Simulation summary

According to PET-OMAD-S (machine-learned potential), tetragonal InGaTe2 (I4/mcm) has a formation energy of -0.27 eV/atom.
According to DFT-PBE, a neutral Au interstitial in Au (Fm-3m) (27-atom cell) has a largest shift of a host atom of 0.417 Å.
According to DFT-r2SCAN, tetragonal ThPd2Si2 (I4/mmm) has a lattice constant a of 4.219 Å, a lattice constant c of 10.02 Å, a density of 9.328 g/cm³, a mean distance to the nearest neighbour of 2.585 Å and a shortest distance between two atoms of 2.368 Å.
At the DFT-PBEsol level, a neutral Te vacancy (next to 3 Bi and 3 Sn) in a sheet of SnBiSbTe4 (28-atom cell) (remark: doubtful) shows an ionization energy of 4.53 eV.
According to DFT-PBEsol, rhombohedral HgZn4Se3Te2 (R3m) has a formation energy of -0.45 eV/atom.
At the DFT-PBEsol level, Sb substituting for S in Al2CS (R3m) (1 in 7) shows a lattice constant a of 3.461 Å, a lattice constant c of 18.40 Å, a mean distance from the doped site to its 4 nearest neighbours of 2.543 Å and a change in volume per atom of 3.349 %.
According to DFT-PBE, the (001) surface of Ni (Fm-3m) (12.1 Å film) has a density of states within about 0.2 eV of the Fermi level of 1.633 states/eV per atom, a spin polarisation near the Fermi level of -78.99 % and a largest spin moment on one atom of 0.713 μB.
At the vdW-DF-cx level, the (001) surface plane of cubic PtSiS (P213) (11.7 Å film) shows an ionization energy of 5.64 eV.
According to PBE+D3(BJ), the (110) surface plane of orthorhombic LiSi2N3 (Cmc21) (9.1 Å film) (remark: doubtful: it includes the strain energy of another functional's geometry) has a surface energy of 2.17 J/m2.
At the DFT (LDA) level, trigonal TaCrAlC (P-3m1) (remark: doubtful: it includes the strain energy of another functional's geometry) shows a formation energy of -0.35 eV/atom.
According to PBE0@PBE, orthorhombic GeS has a calculated smallest direct gap of 2.484 eV. In experiments on it, the smallest direct gap is 1.6 eV (single crystal, room-temperature absorption).
According to PET-MAD-S 1.6 (machine-learned potential), a neutral P vacancy (site 1 of 2) in KYPt2P2 (Pmm2) (24-atom cell, from the pure elements) has a formation energy of 1.96 eV.